Calculated properties

CsPb2Cl5 (Cmmm) by r²SCAN+rVV10 → theoretical VBM–CBM gap 2.76 eV; vs experiment: CsPb2Cl5 (I4/mcm): optical gap = 4.27 eV (from a direct Tauc plot, at an unstated temperature, by optical absorption, on a thin single-crystal plate)
GaN: GaN with 1 O and 3 H added, and 1 Ga and 1 N removed, in charge state +1, structure 9ed59a by PBEsol → E − E_initial -3.16 eV
Sc2Rh3Si5 (C2/c), H interstitial by r²SCAN → binding energy of a single interstitial H atom -0.60 eV, ΔV on adding one H atom 2.9 Å³, difference in total cell magnetic moment (with minus without one interstitial H atom) 0.00 Bohr magnetons
Rb2SiS3 (C2/m) by r²SCAN+rVV10 → enthalpy of formation -1.32 eV atom⁻¹
LiBe2AlO4 (R-3m) by r²SCAN → total magnetic moment per atom 0.00 μB/atom
BaNi2Al9 (P6/mmm) by r²SCAN → enthalpy of formation -0.40 eV atom⁻¹
Ba3Cd2Zn4O9 (Immm) by r²SCAN → enthalpy of formation -1.94 eV atom⁻¹
cubic perovskite cesium strontium chloride by r²SCAN+rVV10 → enthalpy of formation -2.68 eV atom⁻¹